With DFT-PBEsol, we obtain for SnSi2O6 (C222) (under an applied pressure of 3 GPa) a mean atomic volume of 15.7 A^3/atom. With MACE-MPA-0 (machine-learned potential), we obtain for In2NiSn (P3m1) (under an applied pressure of 4 GPa) a mean atomic volume of 21.1 A^3/atom. Calculations on AuAg2Cl3 (Cmcm) with SevenNet-0 (machine-learned potential) (remark: doubtful: it relaxed to a cell whose proportions differ from the given one's by over 8%) yield a mean atomic volume of 23.3 A^3/atom. Experimentally, unstrained NbN (P-6m2) has a volume of 10.44 Å³/atom (diffraction). With MACE-MPA-0 (machine-learned potential), we obtain for WC-type NbN (P-6m2) ((0001)-plane biaxial strain: +3%) a mean atomic volume of 11.4 A^3/atom. Calculations on Ga3P2As (P3m1) with PET-OMAD-S (machine-learned potential) yield a mean atomic volume of 20.9 A^3/atom. Calculations on cubic perovskite BaMoO3 (Pm-3m) (under an applied pressure of 10 GPa) with DFT-PBE yield a mean atomic volume of 12.7 A^3/atom. With DFT-r2SCAN, we obtain for Al3NbC4 (Cmmm) a mean atomic volume of 10.1 A^3/atom. Calculations on Ge2InSbTe5 (P3m1) with rev-vdW-DF2 yield a mean atomic volume of 31.0 A^3/atom. With DFT-PBEsol, we obtain for CuCo (R-3m) a mean atomic volume of 10.8 A^3/atom. Calculations on ordered SnS0.25Se0.375Te0.375 (Pmm2) ((010)-plane biaxial strain: -1%) with DFT-PBE yield a mean atomic volume of 29.3 A^3/atom. Calculations on WMoS2Te2 (P3m1) (-2% biaxial strain in the (0001) plane) with PBE+D3(BJ) yield a mean atomic volume of 19.8 A^3/atom. With DFT-PBEsol, we obtain for TaNbC2 (P4/mmm) (-0.75% uniaxial strain along [110]) a mean atomic volume of 10.9 A^3/atom. Calculations on InGaAl2O6 (R3) (-2.4% uniaxial strain along [0001]) with SevenNet-l3i5 (machine-learned potential) yield a mean atomic volume of 9.9 A^3/atom. In experiments on unstrained Sr2NCl (R-3m), the volume is 22.81 Å³/atom (diffraction). Calculations on Sr2NCl (R-3m) (-1.5% biaxial strain in the (0001) plane) with PET-MAD-S 1.6 (machine-learned potential) yield a mean atomic volume of 22.7 A^3/atom. With PET-OMat-S (machine-learned potential), we obtain for Fe6TeSe5 (R3) (under an applied pressure of 2 GPa) (remark: doubtful: it relaxed to a cell whose proportions differ from the given one's by over 8%) a mean atomic volume of 15.9 A^3/atom. Experiment gives PtSn4 (Ccce) a volume of 23.39 Å³/atom (diffraction). Calculations on PtSn4 (Ccce) with SevenNet-0 (machine-learned potential) yield a mean atomic volume of 24.8 A^3/atom. Calculations on HfReS2Te2 (Imm2) ((001)-plane biaxial strain: -2%) with PET-MAD-S 1.6 (machine-learned potential) yield a mean atomic volume of 24.1 A^3/atom. With DFT-r2SCAN, we obtain for hexagonal Na3Bi (P63/mmc) a mean atomic volume of 29.5 A^3/atom. With DFT-PBEsol, we obtain for Pb3Si5C4 (P3m1) a mean atomic volume of 16.9 A^3/atom. Calculations on V2NbMoO8 (Cmmm) (+1.6% uniaxial strain along [001]) with PET-OMat-S (machine-learned potential) (remark: doubtful: it relaxed to a cell whose proportions differ from the given one's by over 8%) yield a mean atomic volume of 11.4 A^3/atom. Calculations on ordered Hf0.25Ti0.75O2 (P2) ([001] axis strained uniaxially by +1%) with GFN1-xTB (tight binding) yield a mean atomic volume of 9.7 A^3/atom. With DFT-PBE, we obtain for TiTaSi2 (P-6m2) ([001] axis strained uniaxially by -1.2%) a mean atomic volume of 15.5 A^3/atom. Calculations on RuCoNi2Si8 (Cmmm) with GFN1-xTB (tight binding) yield a mean atomic volume of 14.8 A^3/atom. Calculations on Sc2Sn2O7 (Fd-3m) (at 12 GPa) with rigid-ion Morse (force field) yield a mean atomic volume of 11.4 A^3/atom. With vdW-DF-cx, we obtain for CuTlF4 (R-3m) a mean atomic volume of 13.2 A^3/atom. With DFT-PBEsol, we obtain for RuCoIr2Si8 (P4mm) a mean atomic volume of 14.4 A^3/atom. Calculations on NaLi2CuTiSe4 (P-42m) (under an applied pressure of 2 GPa) with DFT-PBE yield a mean atomic volume of 23.6 A^3/atom. Calculations on TiTaNb2N4 (P3m1) ((0001)-plane biaxial strain: -1.5%) with r²SCAN+D3(BJ) yield a mean atomic volume of 10.0 A^3/atom. Calculations on TaMoSn2S8 (Pmm2) with rev-vdW-DF2 (remark: doubtful: it relaxed to a cell whose proportions differ from the given one's by over 8%) yield a mean atomic volume of 21.7 A^3/atom. Calculations on ordered GaSe0.75S0.25 (P3m1) with PBE+D3(BJ) yield a mean atomic volume of 23.7 A^3/atom. Calculations on Tl2VO2F (C2/m) with PBE+U yield a mean atomic volume of 15.8 A^3/atom. With DFT-r2SCAN, we obtain for ordered Hf0.5Zr0.5Mo2N3 (P312) ((0001)-plane biaxial strain: +1%) a mean atomic volume of 10.8 A^3/atom.